First-principles data

Na₃NdEr₂Se₆ (sodium neodymium erbium selenide) [C2/m] / r2SCAN+rVV10 shifted to the HSE06 gap / refractive index in the long-wavelength limit: 2.37 / electronic part of the relative permittivity (ε_el): 5.62 / refractive index at 589 nm: 2.53 / birefringence in the long-wavelength limit: 0.135 / Δn at 589 nm: 0.184 / Abbe number V_d: 11
K5NaI6 [C2/m] / r2SCAN+rVV10 shifted to the HSE06 gap / refractive index in the long-wavelength limit: 1.74 / electronic part of the relative permittivity (ε_el): 3.04 / refractive index at 589 nm: 1.78 / birefringence in the long-wavelength limit: 0.000 / Δn at 589 nm: 0.000 / Abbe number V_d: 27
HfLa₂N₂Se₂ [I4/mmm] / r2SCAN shifted to the HSE06 gap / refractive index in the long-wavelength limit: 2.82 / electronic part of the relative permittivity (ε_el): 7.96 / refractive index at 589 nm: 3.09 / birefringence in the long-wavelength limit: 0.010 / Δn at 589 nm: 0.143 / direct absorption onset at α = 1 μm⁻¹: 1.81 eV
AgB₂O₄ [I4̄2d] / r2SCAN shifted to the HSE06 gap / refractive index in the long-wavelength limit: 2.07 / electronic part of the relative permittivity (ε_el): 4.27 / refractive index at 589 nm: 2.62 / birefringence in the long-wavelength limit: 0.151 / Δn at 589 nm: 0.615 / direct absorption onset at α = 1 μm⁻¹: 2.08 eV
CsLiNbCl₆ (cesium lithium niobium chloride) [P3̄1c] / r2SCAN+rVV10 shifted to the HSE06 gap / refractive index in the long-wavelength limit: 1.76 / electronic part of the relative permittivity (ε_el): 3.08 / refractive index at 589 nm: 1.71 / birefringence in the long-wavelength limit: 0.007 / Δn at 589 nm: 0.078 / direct absorption onset at α = 1 μm⁻¹: 1.70 eV
CuBa₂TeS₅ [Cmc2₁] / r2SCAN+rVV10 shifted to the HSE06 gap / refractive index in the long-wavelength limit: 3.13 / electronic part of the relative permittivity (ε_el): 9.80 / refractive index at 589 nm: 2.70 / birefringence in the long-wavelength limit: 1.176 / Δn at 589 nm: 0.436 / direct absorption onset at α = 1 μm⁻¹: 1.36 eV
Sc3Cu3Bi4 [I-43d] / r2SCAN shifted to the HSE06 gap / refractive index in the long-wavelength limit: 5.62 / electronic part of the relative permittivity (ε_el): 31.5 / refractive index at 589 nm: 4.43 / direct absorption onset at α = 1 μm⁻¹: 0.80 eV / calculated blueshift of the absorption onset from the bandgap: 0.21 eV / direct absorption onset at α = 10 μm⁻¹: 1.04 eV
C₁₉H₁₅NOS₂ [P2₁] / r2SCAN+rVV10 shifted to the HSE06 gap / refractive index in the long-wavelength limit: 1.84 / electronic part of the relative permittivity (ε_el): 3.37 / refractive index at 589 nm: 1.89 / birefringence in the long-wavelength limit: 0.172 / Δn at 589 nm: 0.189 / Abbe number V_d: 22
LaP2 [Cc] / r2SCAN shifted to the HSE06 gap / refractive index in the long-wavelength limit: 3.61 / electronic part of the relative permittivity (ε_el): 13.0 / refractive index at 589 nm: 4.55 / birefringence in the long-wavelength limit: 0.075 / Δn at 589 nm: 0.322 / direct absorption onset at α = 1 μm⁻¹: 1.41 eV
CdK₂GeBr₆ [R3] / r2SCAN+rVV10 shifted to the HSE06 gap / refractive index in the long-wavelength limit: 2.07 / electronic part of the relative permittivity (ε_el): 4.27 / refractive index at 589 nm: 2.20 / birefringence in the long-wavelength limit: 0.024 / Δn at 589 nm: 0.023 / direct absorption onset at α = 1 μm⁻¹: 3.10 eV
Rb₂AsO₃F [Pnma] / r2SCAN shifted to the HSE06 gap / refractive index in the long-wavelength limit: 1.55 / electronic part of the relative permittivity (ε_el): 2.41 / refractive index at 589 nm: 1.57 / birefringence in the long-wavelength limit: 0.048 / Δn at 589 nm: 0.051 / Abbe number V_d: 58
Ag₂CrO₆P [C2/m] / r2SCAN+U shifted to the HSE06 gap / refractive index in the long-wavelength limit: 2.26 / electronic part of the relative permittivity (ε_el): 5.09 / refractive index at 589 nm: 2.64 / birefringence in the long-wavelength limit: 0.370 / Δn at 589 nm: 0.808 / direct absorption onset at α = 1 μm⁻¹: 1.98 eV
SrIn₂SnO₆ (strontium indium tin oxide) [R3̄] / r2SCAN shifted to the HSE06 gap / refractive index in the long-wavelength limit: 1.82 / electronic part of the relative permittivity (ε_el): 3.32 / refractive index at 589 nm: 1.86 / birefringence in the long-wavelength limit: 0.076 / Δn at 589 nm: 0.083 / Abbe number V_d: 33
SrSe₂F₁₀ [C2/c] / r2SCAN+rVV10 shifted to the HSE06 gap / refractive index in the long-wavelength limit: 1.63 / electronic part of the relative permittivity (ε_el): 2.66 / refractive index at 589 nm: 1.65 / birefringence in the long-wavelength limit: 0.111 / Δn at 589 nm: 0.118 / Abbe number V_d: 51
C₁₀H₂₂ [P1̄] / r2SCAN+rVV10 shifted to the HSE06 gap / refractive index in the long-wavelength limit: 1.58 / electronic part of the relative permittivity (ε_el): 2.49 / refractive index at 589 nm: 1.59 / birefringence in the long-wavelength limit: 0.019 / Δn at 589 nm: 0.021 / Abbe number V_d: 70
V₂MgO₂F₆ [P1] / r2SCAN+U shifted to the HSE06 gap / refractive index in the long-wavelength limit: 1.71 / electronic part of the relative permittivity (ε_el): 2.93 / refractive index at 589 nm: 1.77 / birefringence in the long-wavelength limit: 0.319 / Δn at 589 nm: 0.395 / Abbe number V_d: 14
Bi₃CoO₆ (bismuth cobalt oxide) [Cmc2₁] / r2SCAN+U shifted to the HSE06 gap / refractive index in the long-wavelength limit: 2.39 / electronic part of the relative permittivity (ε_el): 5.69 / refractive index at 589 nm: 2.55 / birefringence in the long-wavelength limit: 0.138 / Δn at 589 nm: 0.203 / direct absorption onset at α = 1 μm⁻¹: 2.66 eV
C₂₀H₃₆BrCuN₄ [I4̄m2] / r2SCAN+rVV10 shifted to the HSE06 gap / refractive index in the long-wavelength limit: 1.59 / electronic part of the relative permittivity (ε_el): 2.52 / refractive index at 589 nm: 1.61 / birefringence in the long-wavelength limit: 0.021 / Δn at 589 nm: 0.023 / Abbe number V_d: 39
SrSiN₂ [C2/c] / r2SCAN shifted to the HSE06 gap / refractive index in the long-wavelength limit: 2.11 / electronic part of the relative permittivity (ε_el): 4.46 / refractive index at 589 nm: 2.16 / birefringence in the long-wavelength limit: 0.036 / Δn at 589 nm: 0.041 / Abbe number V_d: 32
Cu₇V₆O₁₉ (copper vanadium oxide) [P1̄] / r2SCAN+U shifted to the HSE06 gap / refractive index in the long-wavelength limit: 3.15 / electronic part of the relative permittivity (ε_el): 9.94 / refractive index at 589 nm: 4.16 / birefringence in the long-wavelength limit: 0.265 / Δn at 589 nm: 0.742 / direct absorption onset at α = 1 μm⁻¹: 1.72 eV
PaOSBr [R3m] / r2SCAN+rVV10 shifted to the HSE06 gap / refractive index in the long-wavelength limit: 2.56 / electronic part of the relative permittivity (ε_el): 6.57 / refractive index at 589 nm: 2.84 / birefringence in the long-wavelength limit: 0.217 / Δn at 589 nm: 0.315 / Abbe number V_d: 5.4
Gd₅As₂O₁₀Br [C2/m] / r2SCAN shifted to the HSE06 gap / refractive index in the long-wavelength limit: 2.06 / electronic part of the relative permittivity (ε_el): 4.22 / refractive index at 589 nm: 2.10 / birefringence in the long-wavelength limit: 0.073 / Δn at 589 nm: 0.079 / Abbe number V_d: 31
CaTe (calcium telluride) [P6₃/mmc] / r2SCAN shifted to the HSE06 gap with spin–orbit coupling / refractive index in the long-wavelength limit: 2.40 / electronic part of the relative permittivity (ε_el): 5.77 / refractive index at 589 nm: 2.58 / birefringence in the long-wavelength limit: 0.026 / Δn at 589 nm: 0.023 / direct absorption onset at α = 1 μm⁻¹: 2.82 eV
MnF2 [Pbcn] / r2SCAN+U shifted to the HSE06 gap / refractive index in the long-wavelength limit: 1.51 / electronic part of the relative permittivity (ε_el): 2.27 / refractive index at 589 nm: 1.52 / birefringence in the long-wavelength limit: 0.010 / Δn at 589 nm: 0.010 / Abbe number V_d: 67 [experiment: MnF2 (P42/mnm): refractive index = 1.4 (single crystal, at 6000 nm), size of the birefringence = 0.029 (at 632 nm); MnF2 (rutile, P42/mnm): electronic permittivity = 2.25 (single crystal, along c, infrared reflectivity)]